Computed values

- half-Heusler BiLuNi: PBEsol volume per atom 20.9 Å³/atom
- L12 Ir₃V: SevenNet-l3i5 (machine-learned potential) volume per atom 14.2 Å³/atom [lab value: volume 13.83 Å³/atom (diffraction)]
- SnSi3 [P-4m2], -3% biaxial strain in the (001) plane: GFN1-xTB (tight binding) volume per atom 23.4 Å³/atom
- Fe4SnSi3 [R3]: MACE-MPA-0 (machine-learned potential) volume per atom 12.4 Å³/atom
- PbNb2O6 [R3]: PBEsol volume per atom 13.5 Å³/atom [lab value: PbNb2O6 (R3m): volume 13.62 Å³/atom (diffraction)]
- CoNiRuSi₆ [P3m1, No. 156], -1.5% biaxial strain parallel to (0001): PBE volume per atom 13.6 Å³/atom
- SnCdO2 [Cm], -1.5% biaxial strain in the (010) plane: rev-vdW-DF2 volume per atom 15.3 Å³/atom
- infinite-layer CaCoO₂ [P4/mmm, No. 123], under uniaxial strain of -2% in the [100] direction: PBE volume per atom 11.7 Å³/atom
- LiCaAlP2 [Pmmm], -0.75% biaxial strain in the (001) plane: LDA (remark: doubtful: it relaxed to a cell whose proportions differ from the given one's by over 8%) volume per atom 22.4 Å³/atom
- layered LiCoO2 [R-3m], +1% biaxial strain in the (0001) plane: PBE volume per atom 8.3 Å³/atom [lab value: unstrained LiCoO2 (R-3m): volume 8.06 Å³/atom (diffraction)]
- Cu₅In₃O₄ [Cm, No. 8], at a pressure of 7.5 GPa: r2SCAN volume per atom 14.5 Å³/atom
- tantalum monophosphide [I4₁md, No. 109]: PET-OMAD-S (machine-learned potential) volume per atom 15.5 Å³/atom